Computed values

Q: What does hybrid DFT (HSE06) give for MgAl2O(BO3)2 (space group R-3c)?
A: The computed E_g (direct) is 6.81 eV and the theoretical density is 2.52 g/cm3.

Task: estimate the DFT (r2SCAN) result for Mn4FeCo7Si4 (space group Amm2).
Answer: maximum atomic magnetic moment μ_max 3.18 μ_B, J_s 1.25 T and abs((N_↑ − N_↓)/(N_↑ + N_↓)) at E_F 100 %

Q: What does vdW-DF-cx give for SnSe (space group P4/nmm)?
A: The net magnetization is 0.00 Bohr magnetons per atom.

Q: What does hybrid DFT (HSE06) give for Li2CO3 (space group P4_2mc)?
A: The computed E_g (direct) is 6.93 eV.
Experimentally, Li2CO3 (C2/c) has an optical gap of 7.5 eV (roughly, between 7.1 and 7.6 eV by the onset's assumed shape, at 295 K, by reflection electron energy loss spectroscopy).

Task: estimate the DFT (r2SCAN) result for Ir2FeGa (space group P4/mmm).
Answer: formation energy per atom -0.33 eV atom⁻¹

Task: estimate the DFT (r2SCAN) result for molysite (FeCl3) (space group R-3).
Answer: theoretical density 2.76 g/cm3, formation energy ΔE_cp relative to the most competing phases -71 meV/atom and cohesive energy (E_coh) 3.23 eV atom⁻¹
As measured, it has a density of 2.898 g/cm³ (298 K) and a cohesive energy of 3.05 eV per atom (heats of formation).

Q: What does DFT-PBE give for CsAuCl4 (space group I4/mcm)?
A: The formation energy per atom is -0.99 eV atom⁻¹.

Q: What does DFT (r2SCAN) give for Na2SrCuF7 (space group Cmmm)?
A: The theoretical density is 3.69 g/cm3, the formation energy ΔE_cp relative to the most competing phases is 4 meV/atom and the cohesive energy (E_coh) is 4.16 eV atom⁻¹.

Task: estimate the r2SCAN+D4 result for C2N2Se2 (space group P2_12_12).
Answer: volume per atom 20.1 Å³ per atom
Experimentally, C2N2Se2 (P212121) has a volume of 21.17 Å³/atom (125 K, diffraction).

Task: estimate the DFT (r2SCAN) result for NaFeS2 (space group Cm).
Answer: computed E_gap 0.98 eV

Q: What does DFT (r2SCAN) give for Rb5Au4O8F (space group Pmmm)?
A: The formation energy per atom is -1.08 eV atom⁻¹.

Task: estimate the DFT (r2SCAN) result for orthorhombic SrRuO3.
Answer: volume per atom 12.1 Å³ per atom
In the lab, SrRuO3 (Pnma) shows a volume of 12.08 Å³/atom (diffraction).

Q: What does DFT (r2SCAN) give for RbBF4 (space group I-4)?
A: The volume per atom is 14.8 Å³ per atom.
Measurements on RbBF4 (Pnma) find a volume of 15.61 Å³/atom (diffraction).

Task: estimate the DFT-PBEsol result for PrInN2 (space group Pna21).
Answer: theoretical density 6.58 g/cm3

Q: What does r2SCANh give for BiTh2ON (space group P4_2/mmc)?
A: The computed E_gap is 1.05 eV.

Q: What does r2SCAN+rVV10 give for spinel Co2VO4?
A: The theoretical density is 5.46 g/cm3, the formation energy ΔE_cp relative to the most competing phases is 52 meV/atom, the cohesive energy (E_coh) is 5.57 eV atom⁻¹ and the density of states at the Fermi energy is 0.10 per eV per atom.

Q: What does r2SCAN+U give for Cs2MgMnF6 (space group P4/mmm)?
A: The maximum atomic magnetic moment μ_max is 4.29 μ_B, the J_s is 0.00 T and the E(lowest non-FM order) − E(FM) is -7 meV per magnetic atom.

Task: estimate the DFT-PBE result for MnBe3 (space group Cmmm).
Answer: net magnetization 0.00 Bohr magnetons per atom

Q: What does r2SCAN+rVV10 give for Ti2PSe2 (space group R-3m)?
A: The formation energy per atom is -1.30 eV atom⁻¹.

Task: estimate the DFT (r2SCAN) result for Li2B4O7 (space group I4_1cd).
Answer: high-frequency dielectric constant ε_∞ (r2SCAN) 2.51

Task: estimate the DFT (r2SCAN) result for BaLa2CoS5 (space group I4/mcm).
Answer: formation energy per atom -2.08 eV atom⁻¹

Q: What does DFT (r2SCAN) give for Mo2Ni3P (space group P6_3/mmc)?
A: The theoretical density is 9.34 g/cm3, the cohesive energy (E_coh) is 5.09 eV atom⁻¹ and the density of states at the Fermi energy is 0.49 per eV per atom.
Experimentally, it has a density of 9.15 g/cm³ (MgZn2 type, X-ray density, X-ray diffraction).

Q: What does r2SCAN+rVV10 give for TlBr (space group P4_2/nmc)?
A: The formation energy per atom is -0.92 eV atom⁻¹.
In experiments on TlBr (Pm-3m), the formation enthalpy is -172.7 kJ/mol (298 K).

Task: estimate the DFT-PBE result for dolomite-type MgSn(BO3)2.
Answer: theoretical density 4.35 g/cm3 and cohesive energy (E_coh) 5.87 eV atom⁻¹

Q: What does r2SCANh give for monoclinic NiP2?
A: The volume per atom is 14.6 Å³ per atom.
Measurements on it find a volume of 14.50 Å³/atom (diffraction).

Task: estimate the r2SCAN+U result for MnSO3F2 (space group Cc).
Answer: net magnetization 0.00 Bohr magnetons per atom

Q: What does r2SCAN+rVV10 give for BaMnS2 (space group P4/nmm)?
A: The formation energy per atom is -1.79 eV atom⁻¹.

Task: estimate the r2SCAN+U result for Co2P3O10 (space group P2_1).
Answer: volume per atom 11.4 Å³ per atom

Q: What does r2SCAN+rVV10 give for Na3LaSb2 (space group I-42d)?
A: The theoretical density is 3.66 g/cm3 and the cohesive energy (E_coh) is 2.99 eV atom⁻¹.

Task: estimate the DFT (r2SCAN) result for Cs2K2PdPt (space group P-6m2).
Answer: net magnetization 0.00 Bohr magnetons per atom

Q: What does DFT (r2SCAN) give for Sr2Os2O7 (space group Fd-3m)?
A: The maximum atomic magnetic moment μ_max is 1.11 μ_B, the J_s is 0.00 T and the E(lowest non-FM order) − E(FM) is -220 meV per magnetic atom.

Task: estimate the DFT (r2SCAN) result for URuAl (space group P-62m) (remark: the crystal is unstable).
Answer: energy release (−ΔE) for reaction with water ice 3.86 eV per molecule